Simulation summary

According to TASK, CuLuMgP2 [P3m1, #156] has a hole mass (harmonic mean over directions) of 0.268 m_e. At the hybrid DFT (HSE06) level, AgMgBi [C2/m] shows a calculated band gap of 0.0 eV. According to r2SCAN50, Zn2K3F7 [I4/mmm, #139] (+0.8% biaxial strain in the (100) plane) has a calculated band gap of 10.8 eV. According to DFT (PBEsol), CsCl-type FeSi (+1% biaxial strain in the (110) plane) (remark: doubtful: the average over energy may be far from the value at the Fermi level itself, and can even change the other way) has a density of states within about 0.2 eV of the Fermi level of 0.352 states/eV per atom. According to r2SCAN+rVV10, CuSiO3 [Pmma, #51] (+1% biaxial strain in the (001) plane) (remark: not the ground state) has a calculated band gap of 1.3 eV. In the lab, unstrained CuSiO3 (dehydrated dioptase, R-3) shows a band gap of 3.52 eV (powder, 300 K, UV-VIS reflectance). According to hybrid DFT (HSE06), GaAl2N3 [P-3m1] has a calculated smallest direct gap of 5.558 eV. Experimentally, GaAl2N3 (alloy, P63mc) has a band gap of 4.87 eV (film, optical transmittance and reflectance). At the r2SCAN+rVV10+SOC level, Mo4VNb [Cmmm, #65] shows a density of states within about 0.2 eV of the Fermi level of 0.469 states/eV per atom. According to SevenNet-l3i5 (machine-learned potential), RhMnHf2 [P4/mmm, #123] (-0.8% uniaxial strain along [110]) has an energy relative to the unstrained cell of 0.175 meV/atom and a uniaxial stress, positive in tension of -0.406 GPa. According to hybrid DFT (HSE06), Sn2Ir3CoSc6 [I4mm, #107] has a calculated band gap of 0.0 eV. At the DFT-LDA level, CsICl2 [R-3m, #166] shows a volume of 32 Å³ per atom. Measurements on it find a volume of 35.27 Å³/atom (diffraction). According to GAM, BiNiIn2AgSb [C2, #5] (at 2 GPa) has a density of states within about 0.2 eV of the Fermi level of 0.503 states/eV per atom. At the DFT (PBEsol) level, Ru2V [Immm, #71] shows a volume of 13 Å³ per atom. According to DFT-LDA, Sr6N2BiSb [Fm-3m, #225] has an elastic Debye temperature of 308.1 K. At the DFT (PBEsol) level, BaSnAs [P21/m] (remark: doubtful: it relaxed to a cell whose proportions differ from the given one's by over 8%) shows an energy of formation of -0.7 eV per atom. According to PET-OMat-S (machine-learned potential), Zn5Si [P-62m] has a volume of 16 Å³ per atom. At the optPBE-vdW level, PdGeTe4 [P2/m] shows a volume of 28 Å³ per atom. At the DFT (r2SCAN) level, MgCa3AsSe2Cl [Immm, #71] shows a hole mass (harmonic mean over directions) of 0.613 m_e, a highest zone-centre vibration of the computed cell of 237.8 cm⁻¹ and an energy of mixing from Ca4AsSe2Cl and Mg4AsSe2Cl in the I4/mmm structure of 34.57 meV/atom. According to DFT (PBEsol), Ru2Ni4AlGe5 [I4/mmm] (remark: doubtful: the cell and its end members may not have kept one structure) has an energy of mixing from RuNi2Al3 and RuNi2Ge3 in the P4/mmm structure of -5.770 meV/atom. At the PET-OMat-S (machine-learned potential) level, CuAgB2Se4 [P-1] shows an elastic Debye temperature of 214.2 K. At the PET-OMat-S (machine-learned potential) level, Rh2Ru4NbTa [P4/mmm, #123] (remark: without LO-TO splitting) shows a top optical phonon of 202 cm⁻¹. According to r2SCAN+D3(BJ), SnZr2S6 [C2/m, #12] has a hole mass (harmonic mean over directions) of 0.900 m_e and a highest zone-centre vibration of the computed cell of 344.4 cm⁻¹. At the DFT (r2SCAN) level, SnGaMn [I4mm, #107] (+1.5% biaxial strain in the (001) plane, other dimensions held) shows a net moment of 0.0 μB per atom. At the DFT (r2SCAN) level, Sc3PTe2 [I4/mmm, #139] shows an elastic constant C33 of 65.51 GPa, an elastic constant C44 of 32.95 GPa, a Poisson's ratio (Hill average) of 0.235, a longitudinal speed of sound in a polycrystal of 4.772 km/s, a transverse speed of sound in a polycrystal of 2.810 km/s and an elastic Debye temperature of 323.6 K. According to DFT (PBEsol), PtRhGe [F-43m, #216] has a lowest optical phonon at the zone centre (negative if imaginary) of 186.8 cm⁻¹. At the SevenNet-0 (machine-learned potential) level, Ga4GeBi2Se [I-42m] shows an energy of formation of -0.1 eV per atom. According to HISS, Ge2STe3 [Cm] (-0.8% biaxial strain in the (001) plane) has a calculated smallest direct gap of 0.964 eV. According to DFT (PBEsol), CdLaO2Br [I4mm, #107] has a volume of 21 Å³ per atom. According to SevenNet-l3i5 (machine-learned potential), fluorite-type Al2Pt (-2.4% uniaxial strain along [111]) has a lowest optical phonon at the zone centre (negative if imaginary) of 193.7 cm⁻¹. According to Stillinger-Weber (force field), zinc-blende HgTe (-4.5% biaxial strain in the (001) plane) (remark: without LO-TO splitting) has a top optical phonon of 176 cm⁻¹. When HgTe (zinc blende, F-43m) is measured, the highest zone-centre phonon is 116 cm⁻¹ (film, 1.5 K, resonant Raman scattering). According to PBE0, Li2O [P42/mnm] (-1.2% biaxial strain in the (110) plane) has a calculated smallest direct gap of 5.878 eV. At the DFT-LDA level, Al5IrLa [P4/mmm, #123] shows an energy of formation of -0.6 eV per atom. According to rVV10, MoWSe4 [R3m, #160] has a lowest optical phonon at the zone centre (negative if imaginary) of 22.30 cm⁻¹.